Simulation summary

crystal & space group & case & functional & remark & result & expt. \\
\hline
RbF & R3m & - & HISS & doubtful & orientationally averaged effective hole mass (harmonic average) 3.514 m_0 & - \\
Rb4CsH5 & R-3m & - & PBEsol & doubtful & orientationally averaged effective hole mass (harmonic average) 0.761 m_0 & - \\
CBrAs & R3m & -0.5% biaxial strain in the (0001) plane & LDA & - & orientationally averaged effective hole mass (harmonic average) 0.685 m_0; energy difference ΔE with respect to the unstrained lattice 0.238 meV/atom; average of the two in-plane principal stresses (tension taken as positive) -0.134 GPa & - \\
ZnCd3TeSe3 & R3m & - & r²SCAN & - & orientationally averaged effective hole mass (harmonic average) 0.241 m_0 & - \\
ZrGeO4 & Cmmm & - & r²SCAN & - & orientationally averaged effective hole mass (harmonic average) 1.709 m_0 & - \\
SiBr3 & R-3 & - & r2SCAN+D3(BJ) & doubtful & orientationally averaged effective hole mass (harmonic average) 1.903 m_0 & - \\
HgPtF6 & R-3 & - & r2SCAN-L & doubtful & orientationally averaged effective hole mass (harmonic average) 3.161 m_0 & - \\
C8H22N2O20 & P-1 & at 4.5 GPa & r2SCAN+D3(BJ) & doubtful & orientationally averaged effective hole mass (harmonic average) 2.338 m_0 & - \\
CaLa2O4 & Fd-3m & - & PBEsol & - & orientationally averaged effective hole mass (harmonic average) 2.337 m_0; G_VRH 35.90 GPa; modulus of elasticity (Hill average) 95.85 GPa; stiffness matrix element C11 137.4 GPa; stiffness matrix element C12 76.69 GPa & - \\
CoI3 & C2/m & +1.6% uniaxial strain along [010], other dimensions held & r2SCAN+rVV10 & doubtful & orientationally averaged effective hole mass (harmonic average) 1.359 m_0 & - \\
C4H7BrClNS2 & Cc & - & r2SCAN+SOC & doubtful & orientationally averaged effective hole mass (harmonic average) 6.819 m_0 & - \\
Mg3Cd2ZnTe6 & P-4m2 & - & BEEF-vdW & - & orientationally averaged effective hole mass (harmonic average) 0.312 m_0 & - \\
CsCuSe & Cmcm & - & PBEsol & doubtful & orientationally averaged effective hole mass (harmonic average) 0.503 m_0 & - \\
CISb & Pmmn & - & TASK & - & orientationally averaged effective hole mass (harmonic average) 1.412 m_0 & - \\
C2N2O6S2 & C2/c & at 1.5 gigapascals & LDA & doubtful & orientationally averaged effective hole mass (harmonic average) 6.786 m_0 & - \\
Nb3TeI7 & P3m1 & [11-20] axis strained uniaxially by -1.6% & rev-vdW-DF2 & doubtful & orientationally averaged effective hole mass (harmonic average) 1.935 m_0 & - \\
β-Li3N & P63/mmc & +1.5% shear strain between [11-20] and [1-100] & PBEsol & - & orientationally averaged effective hole mass (harmonic average) 1.137 m_0; energy difference ΔE with respect to the unstrained lattice 0.247 meV/atom; shearing stress (τ) 0.612 GPa & - \\
wurtzite ZnS & P6_3mc & sheared by +3.6% between the [1-100] and [11-20] axes & r²SCAN & - & orientationally averaged effective hole mass (harmonic average) 0.504 m_0; energy difference ΔE with respect to the unstrained lattice 2.649 meV/atom; shearing stress (τ) 1.233 GPa & unstrained ZnS (P63mc): hole mass = 0.49 m_e (in the basal plane, top) \\
In4Ga2Se5S & P3m1 & uniaxial strain ∥ [1-100]: +2.4%, transverse dimensions constant & r2SCAN+D3(BJ) & - & orientationally averaged effective hole mass (harmonic average) 0.241 m_0; energy difference ΔE with respect to the unstrained lattice 3.687 meV/atom; uniaxial normal stress (compression negative) 1.848 GPa & - \\
Be2Si2P3As & Pm & P1 order with 50% unlike pairs & MGGAC & - & orientationally averaged effective hole mass (harmonic average) 0.363 m_0 & - \\
Tl2PdF3Br & Amm2 & - & GLLB-SC & - & orientationally averaged effective hole mass (harmonic average) 1.357 m_0 & - \\
ZrO2 & Pca21 & - & mBJ & - & orientationally averaged effective hole mass (harmonic average) 2.132 m_0 & - \\
SiH8 & I-4m2 & at 1 gigapascals & GLLB-SC & - & orientationally averaged effective hole mass (harmonic average) 2.809 m_0 & - \\
Cs2SiH6 & Fm-3m & [001] axis strained uniaxially by -2% & HSE06 & doubtful & orientationally averaged effective hole mass (harmonic average) 1.902 m_0 & - \\